Simulation summary

formula  space group  system  functional  remark  calculated smallest valence-to-conduction band separation at the same k-point [eV]  experiment
NaSc(SeO₃)₂  Pnma  -  B3LYP  -  5.82  optical gap 5.5 eV (298 K, UV-vis diffuse reflectance)
half-Heusler HfCoSb  F-43m  -  HSE06  -  2.52  -
perite (PbBiO₂Cl)  -  -  r²SCAN0  -  4.15  optical gap 2.45 eV (at an unstated temperature, by diffuse reflectance, on a powder)
alpha-GaF₃  -  geometry: r2SCAN  HISS  -  9.15  band gap 9.6 eV (rhombohedral)
KPb₂Cl₅  P2₁/c  r2SCAN+rVV10 optimized structure  an optimally tuned hybrid with spin-orbit coupling  it relaxed far from the starting structure  5.18  band gap 4.79 eV (monoclinic)
LiSrAl₃N₄  P1̄  -  BEEF-vdW  -  3.27  -
Li(H₂SeO₃)(HSeO₃)  Pc  -  r²SCAN+D4  -  4.90  optical gap 4.9 eV (single crystal, 298 K, approximate value, optical absorption edge)
triclinic RuP₄  -  -  PBE0  -  2.84  band gap 0.64 eV (h, triclinic, powder, 400 to 550 K, thermal gap, twice the resistivity activation energy, resistivity vs temperature)
alpha-MnMoO₄  -  -  HSE06+D3  D3 may have made this false  3.59  -
B1 KI  -  r2SCAN+rVV10 optimized structure  mTASK  -  8.35  band gap 6.34 eV (rock salt, mostly low-temperature values)
α-GeS  -  r2SCAN+rVV10 optimized structure  G0W0 from HSE06  -  1.96  smallest direct gap 1.6 eV (single crystal, room-temperature absorption)
SmAlO3  Pnma  -  BLYP  4f levels left out  4.97  -
NH6AsO4  I-42d  -  PBEsol  -  4.48  -
CsTmZnTe3  Cmcm  -  HSE06  4f levels left out  2.16  -
tetragonal CsPb₂Br₅  -  -  LAK  -  3.76  -
AlCl₃  C2/m  -  HSEsol  -  6.91  -
KBO₂  R3̄c  -  r²SCAN+D4  -  4.87  -
A15 V3Sn  Pm-3n  -  PBE0  -  0.96  -
orthorhombic I  Cmce  -  rev-vdW-DF2  -  1.09  band gap 1.25 eV (bulk crystalline iodine)
red lead (Pb₃O₄)  -  geometry: r2SCAN  G0W0 from r²SCAN, plus r²SCAN's shift by spin-orbit coupling  -  2.53  -
La3LuSe6  Pnnm  -  PBE0  -  1.72  band gap 1.26 eV (powder, diffuse reflectance)
SnP2S6  R3  on the r2SCAN+rVV10 structure  TASK  -  2.05  -
CuSe₃Br  Pmna  -  HSE06  -  2.45  -
orthorhombic Cu₂CdGeS₄  -  geometry: r2SCAN  an optimally tuned hybrid with spin-orbit coupling  -  1.87  band gap 2.05 eV (orthorhombic)
Rb₂Cu₂TiS₄  P4₂/mcm  -  r²SCAN  -  2.12  -
chiolite (Na₅Al₃F₁₄)  -  -  r²SCANh  -  8.96  -
AuTeI  P2₁/c  -  revTPSS  -  1.20  optical gap 0.9 eV (approximate value, spectral reflectance)
MnGeAs₂  I4̄2d  -  rVV10  -  0.57  -
K₃B₆O₁₀Cl  R3m  -  B3LYP  -  7.11  -
TaCl₅  C2/m  -  SCAN  -  3.09  -
ScCl₃  R3̄  -  r²SCAN+D4  -  4.30  -
AgInTe₂  I4̄2d  r2SCAN+rVV10 optimized structure  LC-ωPBE  -  5.25  smallest direct gap 1.12 eV (300 K, absorption)